Calculated properties

| Formula | Space group | Case | Method | Result | observed |
|---|---|---|---|---|---|
| HfGeTi2O8 | P422, no. 89 | under 10 GPa pressure | DFT-PBE | a 4.915 Å; unit-cell parameter c 4.811 Å; D_calc 6.784 g/cm^3; mean NN distance 1.916 Å; smallest first-neighbour distance of hafnium 2.151 Å; distance from hafnium to the furthest atom in its first coordination sphere 2.151 Å | - |
| PdAsSe | Immm, no. 71 | under 10 GPa pressure | PBE+D3(BJ) | a 3.600 Å; b 5.323 Å; unit-cell parameter c 10.37 Å; D_calc 8.704 g/cm^3; mean NN distance 2.587 Å; smallest first-neighbour distance of palladium 2.581 Å | PdAsSe (kalungaite, Pa-3) at ambient pressure: density 7.59 g/cm³ (calculated from X-ray cell, natural mineral) |
| MoTaN2 | C2/m, no. 12 | - | DFT-PBE | a 12.59 Å; b 2.910 Å; unit-cell parameter c 7.659 Å; D_calc 12.03 g/cm^3; mean NN distance 2.194 Å; interaxial angle β in the conventional cell 115.9 deg | - |
| magnesium nitride chloride | R-3m, no. 166 | - | DFT-PBEsol | a 3.286 Å; unit-cell parameter c 17.78 Å; D_calc 2.940 g/cm^3; mean NN distance 2.291 Å; smallest first-neighbour distance of magnesium 2.146 Å; distance from magnesium to the furthest atom in its first coordination sphere 2.146 Å | a = 3.299, c = 17.857 Å (powder X-ray diffraction) |
| Nb2Se3 | P2_1/m, no. 11 | - | DFT-PBE | a 6.641 Å; b 3.441 Å; unit-cell parameter c 9.292 Å; D_calc 6.816 g/cm^3; mean NN distance 2.587 Å; interaxial angle β in the conventional cell 104.1 deg | a = 6.503, b = 3.434, c = 9.215 Å (diffraction, on the paper's own axes), density 7.012 g/cm³ (Mo2S3 type, X-ray density, X-ray diffraction) |
| ordered In0.75Al0.25N | R3m, no. 160 | - | DFT-PBE | a 3.447 Å; unit-cell parameter c 34.08 Å; D_calc 6.072 g/cm^3; mean NN distance 2.069 Å | - |
| ZnMgSi2O6 | R3, no. 146 | - | DFT-PBEsol | a 4.754 Å; unit-cell parameter c 13.70 Å; D_calc 4.494 g/cm^3; mean NN distance 1.818 Å; smallest first-neighbour distance of oxygen 1.766 Å; distance from oxygen to the furthest atom in its first coordination sphere 2.004 Å | - |
| ordered Cd0.5Zn0.5Te | R3m, no. 160 | - | DFT-PBEsol | a 4.435 Å; unit-cell parameter c 21.89 Å; D_calc 5.785 g/cm^3; mean NN distance 2.679 Å; smallest first-neighbour distance of tellurium 2.630 Å; distance from tellurium to the furthest atom in its first coordination sphere 2.800 Å | - |
| AlB2N3 | P3m1, no. 156 | - | PBE+D3(BJ) | a 2.692 Å; unit-cell parameter c 19.53 Å; D_calc 2.456 g/cm^3; mean NN distance 1.593 Å | - |
| NbSrO2Se | P4/mmm, no. 123 | under 5 GPa pressure | DFT (LDA) | a 4.005 Å; unit-cell parameter c 5.014 Å; D_calc 6.019 g/cm^3; mean NN distance 2.269 Å; smallest first-neighbour distance of niobium 2.002 Å; distance from niobium to the furthest atom in its first coordination sphere 2.002 Å | - |
| ordered Zr0.5Ti0.5N | C2/m, no. 12 | ordered variant in R-3m | DFT-r2SCAN | a 13.61 Å; b 3.132 Å; unit-cell parameter c 6.248 Å; D_calc 6.413 g/cm^3; mean NN distance 2.188 Å | - |
| CuSn3O4 | - | sheet | DFT-PBEsol | a 5.351 Å; mean NN distance 2.040 Å; geometric thickness (center to center of the outermost atoms) 2.392 Å; smallest first-neighbour distance of copper 1.923 Å; distance from copper to the furthest atom in its first coordination sphere 1.923 Å | - |
| Ti2W2SeSTe6 | Pm, no. 6 | (001) biaxial strain, ε = +0.75% | rev-vdW-DF2 | a 6.157 Å; b 3.545 Å; unit-cell parameter c 13.80 Å; D_calc 7.392 g/cm^3; mean NN distance 2.619 Å; smallest first-neighbour distance of tellurium 2.737 Å | - |
| stannite-type CFTSe | - | ε_[110] = -1.5%, uniaxial | DFT-PBEsol | a 5.632 Å; unit-cell parameter c 11.19 Å; D_calc 5.777 g/cm^3; mean NN distance 2.399 Å; smallest first-neighbour distance of tin 2.629 Å; distance from tin to the furthest atom in its first coordination sphere 2.639 Å | unstrained Cu2FeSnSe4 (I-42m): a = 5.705 Å; unstrained Cu2FeSnSe4 (tetragonal, I-42m): density 5.59 g/cm³ (X-ray density) |
| WTaN2 | Imm2, no. 44 | (001) biaxial strain, ε = +1% | DFT-PBE | a 2.953 Å; b 5.835 Å; unit-cell parameter c 5.012 Å; D_calc 15.11 g/cm^3; mean NN distance 2.212 Å; smallest first-neighbour distance of tantalum 2.228 Å | - |
| Zn3Cd3C2Te2 | Cmm2, no. 35 | (001) biaxial strain, ε = +1.2% | DFT-PBE | a 7.321 Å; b 8.426 Å; unit-cell parameter c 6.832 Å; D_calc 6.403 g/cm^3; mean NN distance 2.327 Å; smallest first-neighbour distance of tellurium 2.834 Å | - |